According to TPSS, MgGeN2 [P3m1, no. 156] has an E_f of -0.44 eV atom⁻¹. At the LDA level, GaAl5N6 [P3m1, no. 156] shows an E_f of -1.53 eV atom⁻¹. According to LDA, NbTi2N3 [Immm, no. 71] (remark: doubtful: it includes the strain energy of another functional's geometry) has an E_f of -1.94 eV atom⁻¹. At the PBEsol level, Al5In2P7 [R3m, no. 160] shows an E_f of -0.45 eV atom⁻¹. At the LDA level, vacancy-ordered double perovskite SnRb2Br6 [Fm-3m, no. 225] (remark: doubtful: it includes the strain energy of another functional's geometry) shows an E_f of -1.47 eV atom⁻¹. At the PBE level, Sn2Nb [Fddd, no. 70] shows an E_f of -0.14 eV atom⁻¹. At the PBE level, Zr3V2CN4 [R-3m] (remark: doubtful: it includes the strain energy of another functional's geometry) shows an E_f of -1.27 eV atom⁻¹. At the PBE+U level, Cr2Pb3Ge4O14 [P1, no. 1] shows an E_f of -1.91 eV atom⁻¹. At the PBE+U level, Mn6Sr4SO16 [Fmm2, no. 42] shows an E_f of -2.32 eV atom⁻¹. According to PBE+D3(BJ), SnVS4 [P2/m, no. 10] (remark: not the ground state) has an E_f of -0.65 eV atom⁻¹. According to PBE+D3, CdSr3 [Fm-3m, no. 225] has an E_f of -0.03 eV atom⁻¹. At the PBEsol level, In3NPAs [P3m1, no. 156] shows an E_f of 0.04 eV atom⁻¹. According to vdW-DF, KCNTe [Pbcm, no. 57] has an E_f of -0.36 eV atom⁻¹. According to LDA, ordered Cd0.5Hg0.5I2 [P-4m2, no. 115] has an E_f of -0.77 eV atom⁻¹. According to PET-OMat-S (machine-learned potential), Ta3MoSi4 [Pm] has an E_f of -0.39 eV atom⁻¹. According to PBEsol, NbTiHfN3 [P3m1, no. 156] has an E_f of -1.66 eV atom⁻¹. At the LDA level, PtHfS4 [P2/m, no. 10] (remark: doubtful: it includes the strain energy of another functional's geometry) shows an E_f of -1.02 eV atom⁻¹. According to SevenNet-l3i5 (machine-learned potential), ZrCo3B2 [P6/mmm] has an E_f of -0.59 eV atom⁻¹. At the MACE-MPA-0 (machine-learned potential) level, SnCdO2 [P4mm] (remark: doubtful: it includes the strain energy of another functional's geometry) shows an E_f of -1.11 eV atom⁻¹. According to PBEsol, ordered AlAs0.5Sb0.5 [Cm, no. 8] has an E_f of -0.24 eV atom⁻¹. According to MACE-MPA-0 (machine-learned potential), ordered ZnS0.5Se0.5 [R3m, no. 160] has an E_f of -0.76 eV atom⁻¹. At the SevenNet-l3i5 (machine-learned potential) level, B2 MoTa shows an E_f of -0.24 eV atom⁻¹. At the PBEsol level, Cd2InPO2 [I4/mmm] shows an E_f of -0.51 eV atom⁻¹. At the MACE-MPA-0+D3(BJ) (machine-learned potential) level, Zr3Ge3N8 [Imm2, no. 44] shows an E_f of -0.71 eV atom⁻¹. According to PBE, Ni5Pt [P2/m, no. 10] has an E_f of -0.02 eV atom⁻¹. According to PBE, Au6InSn [P4/mmm] has an E_f of -0.07 eV atom⁻¹. In experiments on BiTeCl (P63mc), the formation enthalpy is -165 kJ/mol (give or take 0.023, at 298 K, from vapour pressures). According to PET-MAD-S 1.6+D3(BJ) (machine-learned potential), BiTeCl [P63mc] has an E_f of -0.73 eV atom⁻¹. At the PBEsol level, AlIn2As3 [P-3m1, no. 164] shows an E_f of -0.11 eV atom⁻¹. According to PBE, CsNbO3 [P4mm] has an E_f of -2.48 eV atom⁻¹. At the PET-OMat-S (machine-learned potential) level, Ni3AgN [Pm-3m] shows an E_f of 0.00 eV atom⁻¹. Experiment gives Si3N4 (Fd-3m) a formation enthalpy of -776 kJ/mol (powder, oxide melt drop solution calorimetry). At the PBE+D4 level, γ-Si3N4 [Fd-3m] (remark: doubtful: it includes the strain energy of another functional's geometry) shows an E_f of -1.16 eV atom⁻¹. According to LDA, ReHfBa2O6 [P4/mmm, no. 123] (remark: doubtful: it includes the strain energy of another functional's geometry) has an E_f of -3.05 eV atom⁻¹.